Simulation summary

When the (011) surface of CoP (Pnma) is calculated with PET-MAD, on a structure that it relaxed and DFT didn't, the adsorption energy of H by a learned potential, which relaxed the structure is -0.34 eV, the adsorption energy of S by a learned potential, which relaxed the structure is -0.32 eV and the adsorption energy of H less that of S by a learned potential, which relaxed the structure is -0.02 eV.

When LaAl2Ge2 (001) (I4/mmm) is calculated with DFT (PBE), the work function is 2.56 eV.

When CsCaZrF7 (Cmcm) is calculated with PBE0, the theoretical band gap is 9.23 eV.

When Na2ThH6 (P-62m) is calculated with DFT (r2SCAN), the theoretical least direct gap is 3.96 eV.

When BaAu (Fm-3m) is calculated with DFT (PBE), the density is 7.39 g/cm³, the energy above competing phases is 28 meV/atom, the cohesive energy is 3.18 eV/atom and the states at Fermi level is 0.66 per eV per atom.

When DCPA (Cc) is calculated with a hybrid's calculation of manganese's light (HSE06 ΔSCF on r²SCAN+U's structure, scaled to measurement), the energy of Mn²⁺'s emission is 2.42 eV.

We ran VASP (PBE) on Zr-doped Cu (dilute limit, −1.5 GPa, 330 °C) (remark: positive pressure is hydrostatic tension) and found that its solute-vacancy binding energy is 0.361 eV, its solute's relaxation volume is 12.9 Å³, its activation energy of the solute's diffusion is 1.53 eV and its log10 of the solute's D in cm²/s is -14.87.

When NaBaBi (P-62m) is calculated with r²SCAN+rVV10, the formation energy is -0.97 eV/atom.

When Ca3Ni8Ag (R3m) is calculated with DFT (r2SCAN), the formation energy is -0.08 eV/atom.

When Ru(0001)-supported Os3Pt at 300 °C under a pressure of 100 Pa is calculated with our DFT code (PBE), the lowest exchange energy with the second layer is -0.30 eV, the barrier of O + H is 1.62 eV, the barrier of OH + H is 0.77 eV and the log10 of the cleaning time in seconds is 2.14.

When DyThAsS2 (100) (Pnma) is calculated with DFT (r2SCAN) (remark: 4f levels left out), the ionization energy is 5.34 eV.

When AuSbTe4 (P2/m) is calculated with r²SCAN+rVV10, the theoretical band gap is 0.00 eV.